Within r2SCAN+rVV10, C3Hf4N in R-3m is found to have a ρ of 12.98 g/cc, a signed distance to the hull of all other phases (positive above) of 8 meV atom⁻¹, a crystal binding energy relative to isolated atoms of 8.22 eV/atom and a DOS(EF) of 0.14 per eV per atom.
Within DFT-r2SCAN, GaO6Y3 in P-1 (no spin) is found to have a calculated Eg of 3.68 eV. In the lab, GaO6Y3 (Cmc21) shows a band gap of 5.49 eV (powder, UV-visible absorption).
A15 GaNb3 in Pm-3n was studied in DFT-r2SCAN, where its K0 equals 172 GPa. Measurements on it find a bulk modulus of 198 GPa (powder).
Within r2SCAN+rVV10, FNO in P2_12_12_1 is found to have a calculated lowest direct bandgap of 3.67 eV.
Within DFT-r2SCAN, Co2Dy2In in Cmmm is found to have a modulus of rigidity (G) of 40 GPa and a Young's modulus of 102 GPa.
Cs2GaLi3O4 in Ibam was studied in G0W0 with the Bethe-Salpeter equation (from r2SCAN), where its calculated optical bandgap at the G0W0/BSE level equals 5.86 eV, its lowest direct exciton energy (G0W0+BSE) equals 5.86 eV and its calculated electron–hole binding energy counted in the optical gap E_opt equals 0.74 eV.
Within r2SCAN+rVV10, a neutral Se-site vacancy in CsCuLa2Se4 in Cmcm is found to have a total magnetic moment difference (cell with one vacancy minus perfect cell) of 0.00 Bohr magnetons.
AuCsTe in Pmma was studied in DFT-HSE06, where its calculated Eg equals 1.80 eV.